crystal & space group & case & experimental value & method & remark & V/N [Å³/atom] \\
\hline
C1 Si5 Sn2 & Cmm2 & at 3 GPa & - & PBEsol & - & 20 \\
B3 magnesium sulfide & - & - & MgS (Fm-3m): volume = 17.61 Å³/atom (diffraction) & rVV10 & - & 23 \\
Au4 Zn1 & R-3m & -1.2% biaxial strain in the (0001) plane & - & MACE-MPA-0 (machine-learned potential) & - & 17 \\
O3-type sodium cobalt oxide & - & - & - & PET-MAD-S 1.6+D3(BJ) (machine-learned potential) & - & 9 \\
Al1 In1 O3 & P63/mmc & - & - & RPBE & - & 12 \\
indium monoselenide (InSe) & I4/mcm & -2% uniaxial strain along [001] & - & rev-vdW-DF2 & - & 28 \\
S1 Se1 W1 & P-3m1 & - & - & PET-OMAD-S+D3(BJ) (machine-learned potential) & - & 18 \\
Ge1 Si1 V1 & Fdd2 & - & - & PET-OMat-S (machine-learned potential) & - & 14 \\
Cl2 F2 Ti1 & Cmmm & - & - & r2SCAN+D3(BJ) & - & 22 \\
Ba1 Hf2 O6 Sr1 & P4/mmm & P4/mmm order with 67% unlike pairs & - & PBE & - & 15 \\
HfSnO4 & P4/mmm & - & - & MACE-MPA-0 (machine-learned potential) & - & 11 \\
CrWN2 & P-3m1 & - & - & PBEsol & doubtful & 9 \\
zirconium titanate (ZrTiO4) & Cmmm & - & - & PBEsol & - & 12 \\
TaNbC & P3m1 & +2% uniaxial strain along [1-100] & - & PET-OMAD-S (machine-learned potential) & - & 14 \\
Hg1 Pb2 & I4/mcm & - & - & r2SCAN & - & 29 \\
HfGeSi2O8 & P2221 & - & - & PBEsol & - & 10 \\